Calculated properties

[HSE] Li3N (P6/mmm): calculated smallest direct gap = 2.27 eV, crystallographic density Dx = 1.35 g cm⁻³, decomposition energy (negative if stable) = -265 meV per atom [experiment: density = 1.27 g/cm³ (hexagonal, 298 K)]
[HSE] AlTlO₂ (Pna2₁): calculated smallest direct gap = 3.65 eV
[HSE] SrMg2P2 (P-3m1): calculated smallest direct gap = 2.99 eV
[HSE] SnCsF₃ (R3c): calculated smallest direct gap = 4.97 eV, calculated electronic band gap Eg with SOC included = 4.81 eV
[r²SCAN] AlHS2 (Pna21): calculated smallest direct gap = 3.90 eV
[HSE] ZnAsS₃ (C2/m): calculated smallest direct gap = 2.54 eV
[HSE] ThRb₂Br₆ (P2₁/c): calculated smallest direct gap = 5.56 eV
[HSE] Tl5BiGe2I12 (R3): calculated smallest direct gap = 2.46 eV
[HSE] AcRbSiSe₄ (P2₁/m): calculated smallest direct gap = 3.20 eV
[HSE] Ba₂TiO₆Te (R3m): calculated smallest direct gap = 3.92 eV
[HSE] hexagonal K₂SiF₆: calculated smallest direct gap = 9.97 eV [experiment: K2SiF6 (Fm-3m): optical gap = 9.6 eV (powder, 7.3 K, exciton peak in synchrotron VUV luminescence excitation spectrum)]
[HSE] Pb₂CO₆Se (R3m): calculated smallest direct gap = 4.53 eV
[HSE] NbNaSeS (P3m1): calculated smallest direct gap = 1.63 eV
[HSE] SnNa₂O₂ (P2₁/c): calculated smallest direct gap = 2.97 eV
[HSE] CsPdPtSe3 (C2/m): calculated smallest direct gap = 1.82 eV
[HSE] GaSrSiH (P3̄m1): calculated smallest direct gap = 0.90 eV